Computed values

Experiment gives unstrained Li2O (Fm-3m) a static permittivity of 8.8 (polycrystal, 298 K). Within r²SCAN, Li2O [Pnma] (-1% uniaxial strain along [010]) is found to have a static k value of 12.9.

orthorhombic AuCs<sub>2</sub>As [Cmcm] (under biaxial strain of -1.5% in the (001) plane) was studied in GGA-PBEsol (remark: doubtful), where its static k value equals 15.3.

Within GGA-PBEsol, tetragonal ZnTl<sub>2</sub>F<sub>4</sub> [I4/mmm] (remark: doubtful: two programs disagree under PBEsol) is found to have a static k value of 41.0.

orthorhombic Ga<sub>2</sub>CdO<sub>4</sub> [Imma] was studied in GGA-PBEsol (remark: doubtful), where its static k value equals 14.1.

Within r²SCAN, monoclinic CdK<sub>2</sub>SiS<sub>4</sub> [C2] is found to have a static k value of 10.3.

Within GGA-PBEsol, cubic TiAg<sub>3</sub>NaS<sub>4</sub> [P-43m] is found to have a static k value of 7.7.

Within GGA-PBEsol, monoclinic Zn<sub>4</sub>Be<sub>2</sub>S<sub>2</sub>Te<sub>3</sub>Se [C2] is found to have a static k value of 10.6.

Within r2SCAN+D3(BJ), Cs6Au4BrCl [I4/mmm] is found to have a static k value of 7.8.

Within r²SCAN, trigonal SrGeSO<sub>6</sub> [P312] is found to have a static k value of 10.0.

Within r²SCAN, monoclinic ZnCdMg<sub>2</sub>Se<sub>4</sub> [Cm] (under biaxial strain of +1.6% in the (001) plane) is found to have a static k value of 8.3.

rhombohedral CuBa<sub>2</sub>O<sub>2</sub>F [R-3m] was studied in r²SCAN, where its static k value equals 11.3.

AgBC4N4 [P-43m] (+1.5% uniaxial strain along [111]) was studied in r²SCAN, where its static k value equals 3.1.

monoclinic ScYSe<sub>2</sub>O<sub>6</sub>F<sub>2</sub> [Pm] was studied in r²SCAN, where its static k value equals 10.0.

orthorhombic Rb<sub>2</sub>TeS<sub>2</sub> [Cmc2<sub>1</sub>] (under biaxial strain of +2% in the (001) plane) was studied in GGA-PBEsol (remark: doubtful), where its static k value equals 11.6.

When unstrained ZnSe (F-43m) is measured, the static permittivity is 9.2 (300 K). Within r2SCAN+D4, wurtzite ZnSe [P6<sub>3</sub>mc] (under biaxial strain of -3% in the (10-10) plane) is found to have a static k value of 8.8.

Within r²SCAN, orthorhombic CuFrO<sub>2</sub> [Cmcm] is found to have a static k value of 7.2.

Within r²SCAN, orthorhombic Sr<sub>3</sub>BaSbBr<sub>5</sub> [Imm2] (under biaxial strain of -2.4% in the (010) plane) is found to have a static k value of 8.1.

BaYCuS3 [Cmcm] (+3.38% shear strain between [001] and [010]) was studied in r²SCAN, where its static k value equals 13.9.

Within r²SCAN, YFCl2 [C2/c] is found to have a static k value of 10.2.

In experiments on unstrained ZrSrO3 (Pnma), the static permittivity is 38 (ceramic, 293 K, at 1 MHz). orthorhombic perovskite ZrSrO<sub>3</sub> [Pnma] (under biaxial strain of +1% in the (001) plane) was studied in GGA-PBEsol, where its static k value equals 40.5.

In the lab, Ca3Ga3Si2TaO14 (P321) shows a static permittivity of 22.04 (along c, 296 K, clamped). Ca3Ga3Si2TaO14 [P321] was studied in r2SCAN+D3(BJ), where its static k value equals 24.0.

Within GGA-PBEsol, Mg3Cd3S5Se [P3m1] is found to have a static k value of 8.2.

Within GGA-PBEsol, tetragonal Mg<sub>4</sub>CdS<sub>4</sub>Se [I-4m2] ((110)-plane biaxial strain: -4.5%, cell clamped out of plane) is found to have a static k value of 6.8.

Within GGA-PBEsol, tetragonal Be<sub>2</sub>PAt [I-42d] (remark: doubtful) is found to have a static k value of 11.5.

Within GGA-PBEsol, BaCaMgTe3 [Cmcm] (-1.5% biaxial strain in the (100) plane) is found to have a static k value of 13.2.

triclinic GeB<sub>2</sub>ZrS<sub>3</sub>O<sub>3</sub> [P1] was studied in GGA-PBEsol, where its static k value equals 11.3.

Within r²SCAN, monoclinic AuKCsSb [P2<sub>1</sub>/m] (under 2 GPa pressure) (remark: doubtful) is found to have a static k value of 10.3.

Within GGA-PBEsol, orthorhombic TaBa<sub>2</sub>RbO<sub>5</sub> [Immm] (fixed RbSr<sub>2</sub>TaO<sub>5</sub> cell) is found to have a static k value of 25.3.

Within GGA-PBEsol, Ag2CaSnCl6 [R3] (on the lattice of Ag2PbSnCl6) is found to have a static k value of 16.9.

monoclinic CuAu<sub>2</sub>FrSe<sub>2</sub> [C2/m] was studied in r²SCAN, where its static k value equals 7.5.

Within r²SCAN, rhombohedral Ba<sub>4</sub>N<sub>2</sub>FBr [R-3m] (remark: doubtful) is found to have a static k value of 70.3.

Within r²SCAN, orthorhombic In<sub>2</sub>Ba<sub>2</sub>O<sub>5</sub> is found to have a static k value of 14.3.